First-principles data

the magnesium titanate (001) surface (C2/m, No. 12) (19.1 Å thick layer) was studied in r²SCAN, where its electron affinity equals 3.47 eV.

Within HSE06, the α-lead dioxide (100) surface (5.1 Å thick layer) is found to have an electron affinity of 6.83 eV.

the AsGaInP (010) surface (Pmc2₁, No. 26) (14.3 Å thick layer) was studied in PW91, where its electron affinity equals 4.17 eV.

the Pb₂SSe (112̄0) surface (R3̄m, No. 166) (8.6 Å thick layer) was studied in MS2, where its electron affinity equals 3.34 eV.

the 3C-aluminum nitride (110) surface (4.7 Å thick layer) was studied in LAK, where its electron affinity equals 3.29 eV. In the lab, AlN (phase not stated) shows an electron affinity of 1.9 eV (clean surface, approximate).

the SiSn (0001) surface (P6̄m2, No. 187) (7.0 Å film with H-terminated surfaces) was studied in PBEsol, where its electron affinity equals 4.17 eV.

the GaInPSb (112̄0) surface (P3m1, No. 156) (8.4 Å thick layer) was studied in HSE06+D3(BJ), where its electron affinity equals 3.61 eV.

Within HSE06@PBE, a sheet of SrH4O3 (Pmc21) (1 layer) is found to have an electron affinity of 1.12 eV.

Within PBE, the zinc-blende gallium antimonide (110) surface (17.6 Å thick layer) is found to have an electron affinity of 4.09 eV. In the lab, the (110) surface of GaSb (F-43m) shows an electron affinity of 4.06 eV (single crystal, (110) face, photoelectric threshold minus gap).

Within PBE, the (110) surface of zinc-blende InP (F-43m) (6.3 Å film) is found to have an electron affinity of 4.51 eV. Experimentally, it has an electron affinity of 4.4 eV ((110) face, derived from the photoelectric threshold).

Within HSE06, a neutral Mg antisite on the Cd site (Mg_Cd) in a sheet of magnesium cadmium iodide MgCdI₄ (calculated in a cell of 36 atoms) is found to have an electron affinity of 3.49 eV.

Within WC, the HfReS₂Te₂ (110) surface (Imm2, No. 44) (10.5 Å thick layer) is found to have an electron affinity of 4.38 eV.

Within PBE, the GeSiSn₂ (112̄0) surface (P3m1, No. 156) (4.3 Å film with H-terminated surfaces) is found to have an electron affinity of 3.15 eV.

Within PBE0@PBE, the AlAsIn₂P₂ (010) surface (Cm, No. 8) (8.2 Å thick layer) is found to have an electron affinity of 3.34 eV.

Within r²SCAN+D3(BJ)-ATM, the BrO₃Rb (112̄0) surface (R3m, No. 160) (6.1 Å thick layer) is found to have an electron affinity of 1.97 eV.

Within PBEsol, the (11-20) surface of Ga2AlAsSb2 (P3m1) (6.4 Å film) is found to have an electron affinity of 4.83 eV.

Within PBE, an isolated sheet of Ga₈S₄Se₃Te (remark: doubtful) is found to have an electron affinity of 3.87 eV.

the Al₂As₂GaP (100) surface (Imm2, No. 44) (4.0 Å thick layer) was studied in PBEsol, where its electron affinity equals 3.75 eV.

Within HSE06@PBE, an isolated sheet of In₂SSe (P3m1, No. 156) (2-layer slab) (remark: doubtful) is found to have an electron affinity of 4.28 eV.

A sheet of GeH (P-3m1) (3 layers) was studied in LDA, where its electron affinity equals 3.98 eV.

Within PBEsol, the (11-20) surface of Li2AuAlAs2 (R3m) (8.5 Å film) is found to have an electron affinity of 3.55 eV.

An isolated sheet of BaClPSn (R3m, No. 160) (2-layer slab) was studied in optB88-vdW (remark: doubtful), where its electron affinity equals 3.74 eV.

Within r²SCAN+D3(BJ)-ATM, an isolated sheet of BiSbSeTe₂ (C2/m, No. 12) (1L) is found to have an electron affinity of 4.25 eV.

A sheet of CaMg2I6 (C2/m) (2 layers) was studied in LDA, where its electron affinity equals 3.30 eV.

A (112̄0) slab of gallium aluminum oxide GaAlO₃ (R3m, No. 160) (9.2 Å thick layer) was studied in TPSS, where its electron affinity equals 4.33 eV.

Within HSE06@PBE, a (100) slab of stishovite (silica) (P4₂/mnm, No. 136) (6.4 Å thick layer) is found to have an electron affinity of 3.60 eV. As measured, SiO2 (amorphous) has an electron affinity of 0.9 eV (298 K).

A sheet of ScAsSeTe2 was studied in PW91 (remark: doubtful), where its electron affinity equals 5.16 eV.

Within LDA, a sheet of MnP2SnSeS5 (remark: doubtful) is found to have an electron affinity of 4.72 eV.

Within PBE, the magnesium metasilicate (100) surface (C2/m, No. 12) (15.5 Å thick layer) is found to have an electron affinity of 3.18 eV.

the AgFSeSr (100) surface (P4/nmm, No. 129) (10.5 Å thick layer) was studied in PBE, where its electron affinity equals 3.12 eV.

Within r²SCAN, a (112̄0) slab of indium gallium antimonide InGaSb₂ (P3m1, No. 156) (8.9 Å thick layer) is found to have an electron affinity of 3.81 eV.

Within revPBE+D3(BJ), the cubic sodium selenoantimonate (001) surface (18.5 Å thick layer) is found to have an electron affinity of 4.64 eV.